Simulation summary

Formula, Space group, Method, Calculated E_gap [eV], experiment
SrBeGe₂S₆, I4/mcm, HSE06 hybrid DFT, 1.83, -
CsKMg₂F₆, Fm3̄m, HSE06 hybrid DFT, 8.81, -
NaBaSb, P6̄2m, HSE06 hybrid DFT, 1.35, -
Cs₂InPb₄, I422, HSE06 hybrid DFT, 0.99, -
scheelite-type BaMoO₄, I4₁/a, evGW0, 6.96, "optical gap 4.43 eV (at an unstated temperature, by optical absorption, on a single crystal)"
Mg₂MnH₇, P4₂nm, r2SCAN meta-GGA, 2.35, -
AlPO₄, I4̄, DD-r2SCANH, 10.86, AlPO4 (phase not stated): optical gap 8.1 eV
KInSe₂, I4/mcm, HSE06 hybrid DFT, 2.67, "KInSe2 (C2/c): optical gap 2.71 eV (at an unstated temperature, from a Tauc plot of absorption, on a film)"